Calculated properties

tetragonal CoRh3Sn8 (space group #89) by r²SCAN (remark: without LO-TO splitting) => top zone-centre optical mode 233 cm^-1
hexagonal Rb6ICl5 (space group #189) by r²SCAN => volume 38 Å3/atom
stannite-type copper zinc tin selenide by PET-OMAD-S (machine-learned potential) (remark: without LO-TO splitting) => top zone-centre optical mode 222 cm^-1 [experiment: Cu2ZnSnSe4 (I-4): highest zone-centre phonon = 236 cm⁻¹ (powder, Raman)]
orthorhombic SrLuAgSe3 (space group #63) by SevenNet-0 (machine-learned potential) => modulus of rigidity (Hill average) 11.34 GPa, VRH-averaged elastic modulus E 31.42 GPa, Poisson's ratio (Voigt–Reuss–Hill average) 0.385, polycrystalline longitudinal sound velocity 3.027 km s⁻¹, shear sound speed (polycrystalline) 1.309 km s⁻¹, Debye temperature from elastic constants 149.8 K
Na2In4ICl5 (space group C2/m) by PBEsol => volume 29 Å3/atom
tetragonal NiCu4 (space group #87), +2.4% (001) biaxial strain by r²SCAN => wavenumber of the lowest-lying optical phonon at the Brillouin zone centre (negative if imaginary) 162.4 cm^-1
LiHg2GaTe4 (space group I-42m) by PBEsol => electron effective mass m* 0.06 m_0
hexagonal Zr3RhPd2Al3 (space group #189) by r²SCAN => volume 18 Å3/atom
rhombohedral ScGa2Al2N5 (space group #160), +0.5% (0001) biaxial strain by HSE12 => volume 12 Å3/atom
Cd5SSe3Te (space group R3m), +1.2% uniaxial strain along [11-20] by r²SCAN => volume 29 Å3/atom
cubic perovskite BaMoO3 by MACE-MPA-0 (machine-learned potential) => volume 14 Å3/atom
tetragonal ZnSc2InN (space group #123), in the unit cell of MgSc2InN by r²SCAN => calculated band gap E_g 0.0 eV
cubic strontium scandate (SrSc2O4) (space group #227) by HSE06 => calculated lowest direct bandgap 5.730 eV
monoclinic Ca2CdIBr5 (space group #8) by rVV10 => orientationally averaged effective hole mass (harmonic average) 0.757 m_0, modulus of rigidity (Hill average) 8.54 GPa, VRH-averaged elastic modulus E 22.15 GPa, highest Γ-point phonon frequency of the simulation cell 227.6 cm^-1, energy relative to the composition-weighted average of Ca2CdI6 and Ca2CdBr6 in their C2/m forms -6.507 meV per atom, Poisson's ratio (Voigt–Reuss–Hill average) 0.296
tetragonal ScCdPt2In2 (space group #115) by PET-OMAD-S (machine-learned potential) => wavenumber of the lowest-lying optical phonon at the Brillouin zone centre (negative if imaginary) 68.65 cm^-1
trigonal Mg2EuAs2 (space group #164) by r²SCAN => net magnetization 1.4 μB/atom